DFT results

Q: What does DFT-r2SCAN give for Ru₅Ta₄Zn in P4/mmm?
A: The shear modulus G is 72.5 GPa, the tensile modulus is 198 GPa, the ν is 0.37, the density ρ is 14 g/cc, the bulk modulus −V(∂P/∂V) is 245 GPa and the AU is 1.3.

Task: estimate the DFT-r2SCAN result for NiRuSc₄ in P4/mmm.
Answer: shear modulus G 43.0 GPa, tensile modulus 110 GPa, ν 0.28, density ρ 4.80 g/cc, bulk modulus −V(∂P/∂V) 79.3 GPa and AU 0.51

Q: What does DFT-r2SCAN give for AlV₁₄W in Cmmm?
A: The shear modulus G is 55.6 GPa, the tensile modulus is 148 GPa, the ν is 0.34, the density ρ is 7.01 g/cc, the bulk modulus −V(∂P/∂V) is 151 GPa and the AU is 0.51.

Q: What does DFT-r2SCAN give for half-Heusler AsLiZn?
A: The shear modulus G is 46.9 GPa, the tensile modulus is 112 GPa, the ν is 0.19, the density ρ is 4.75 g/cc, the bulk modulus −V(∂P/∂V) is 61.1 GPa and the AU is 0.07.
As measured, it has a density of 4.58 g/cm³ (zincblende).

Task: estimate the r2SCAN+rVV10 result for CuInSe₄Si in I-4.
Answer: shear modulus G 20.9 GPa, tensile modulus 53.8 GPa, ν 0.29, density ρ 5.03 g/cc, bulk modulus −V(∂P/∂V) 42.0 GPa and AU 1.3

Task: estimate the DFT-r2SCAN result for O₆PPbV in P2₁/c.
Answer: shear modulus G 32.1 GPa, tensile modulus 84.8 GPa, ν 0.32, density ρ 5.49 g/cc, bulk modulus −V(∂P/∂V) 72.4 GPa and AU 1.0

Task: estimate the DFT-r2SCAN result for CGaMnTa in P-3m1.
Answer: shear modulus G 112 GPa, tensile modulus 278 GPa, ν 0.24, density ρ 10.3 g/cc, bulk modulus −V(∂P/∂V) 178 GPa and AU 0.12

Q: What does DFT-r2SCAN give for CrCuPt₆ in P4/mmm?
A: The shear modulus G is 86.5 GPa, the tensile modulus is 232 GPa, the ν is 0.34, the density ρ is 18.3 g/cc, the bulk modulus −V(∂P/∂V) is 240 GPa and the AU is 0.30.

Q: What does DFT-r2SCAN give for TaAgAu2 in P4/mmm?
A: The shear modulus G is 45.8 GPa, the tensile modulus is 125 GPa, the ν is 0.37, the density ρ is 16.3 g/cc, the bulk modulus −V(∂P/∂V) is 156 GPa and the AU is 0.76.

Task: estimate the DFT-r2SCAN result for Al₈GaPd₂ in C2/m.
Answer: shear modulus G 55.8 GPa, tensile modulus 142 GPa, ν 0.27, density ρ 4.70 g/cc, bulk modulus −V(∂P/∂V) 103 GPa and AU 0.26

Q: What does DFT-r2SCAN give for Mn2ZnGa in P4/mmm?
A: The shear modulus G is 57.2 GPa, the tensile modulus is 142 GPa, the ν is 0.24, the density ρ is 7.14 g/cc, the bulk modulus −V(∂P/∂V) is 90.3 GPa and the AU is 1.4.

Task: estimate the r2SCAN+rVV10 result for C₁₆H₂₀N₂ in P2₁/c.
Answer: shear modulus G 5.2 GPa, tensile modulus 13.8 GPa, ν 0.31, density ρ 1.25 g/cc, bulk modulus −V(∂P/∂V) 12.0 GPa and AU 3.8

Task: estimate the DFT-r2SCAN result for Hf₆In₂Ir in P-62m.
Answer: shear modulus G 55.4 GPa, tensile modulus 144 GPa, ν 0.30, density ρ 12.9 g/cc, bulk modulus −V(∂P/∂V) 123 GPa and AU 0.54

Q: What does DFT-r2SCAN give for As₂Pt in Pa-3?
A: The shear modulus G is 99.3 GPa, the tensile modulus is 245 GPa, the ν is 0.23, the density ρ is 10.6 g/cc, the bulk modulus −V(∂P/∂V) is 153 GPa and the AU is 0.32.
In the lab, As2Pt (Pa-3) shows a density of 10.5 g/cm³ (sperrylite, mineral specific gravity) and a bulk modulus of 224 GPa (cubic pyrite, powder, synchrotron X-ray diffraction in diamond anvil cell).

Q: What does DFT-r2SCAN give for B₂FeV₂ in Immm?
A: The shear modulus G is 193 GPa, the tensile modulus is 464 GPa, the ν is 0.20, the density ρ is 6.33 g/cc, the bulk modulus −V(∂P/∂V) is 260 GPa and the AU is 0.28.

Q: What does r2SCAN+rVV10 give for H₂O₆P₂Zr in P-3m1?
A: The shear modulus G is 27.9 GPa, the tensile modulus is 69.4 GPa, the ν is 0.24, the density ρ is 3.08 g/cc, the bulk modulus −V(∂P/∂V) is 23.5 GPa and the AU is 7.9.

Task: estimate the DFT-r2SCAN result for Y6Mg5Ga in Cmmm.
Answer: shear modulus G 29.4 GPa, tensile modulus 73.0 GPa, ν 0.24, density ρ 3.76 g/cc, bulk modulus −V(∂P/∂V) 47.4 GPa and AU 2.1

Task: estimate the DFT-r2SCAN result for Li13In3 in Fd-3m.
Answer: shear modulus G 18.6 GPa, tensile modulus 43.9 GPa, ν 0.18, density ρ 2.46 g/cc, bulk modulus −V(∂P/∂V) 22.8 GPa and AU 1.3

Task: estimate the DFT-r2SCAN result for AgCa₂GeSi₂ in Fmmm.
Answer: shear modulus G 45.4 GPa, tensile modulus 111 GPa, ν 0.22, density ρ 4.01 g/cc, bulk modulus −V(∂P/∂V) 59.9 GPa and AU 0.89

Task: estimate the DFT-r2SCAN result for Al₃Ge in Pm-3m.
Answer: shear modulus G 13.1 GPa, tensile modulus 37.3 GPa, ν 0.42, density ρ 3.86 g/cc, bulk modulus −V(∂P/∂V) 81.2 GPa and AU 4.2

Task: estimate the DFT-r2SCAN result for GaO₉V₃ in C2/c.
Answer: shear modulus G 30.3 GPa, tensile modulus 73.9 GPa, ν 0.22, density ρ 3.12 g/cc, bulk modulus −V(∂P/∂V) 42.6 GPa and AU 0.63

Q: What does DFT-r2SCAN give for Au₃Mg₄ in R-3m?
A: The shear modulus G is 36.5 GPa, the tensile modulus is 94.0 GPa, the ν is 0.29, the density ρ is 8.54 g/cc, the bulk modulus −V(∂P/∂V) is 74.2 GPa and the AU is 0.16.

Q: What does r2SCAN+rVV10 give for C₆H₁₂N₂S₂ in P2₁/c?
A: The shear modulus G is 7.3 GPa, the tensile modulus is 18.8 GPa, the ν is 0.29, the density ρ is 1.50 g/cc, the bulk modulus −V(∂P/∂V) is 14.5 GPa and the AU is 1.3.

Q: What does DFT-r2SCAN give for CdCoLa₄ in F-43m?
A: The shear modulus G is 14.1 GPa, the tensile modulus is 38.4 GPa, the ν is 0.36, the density ρ is 6.94 g/cc, the bulk modulus −V(∂P/∂V) is 45.5 GPa and the AU is 0.40.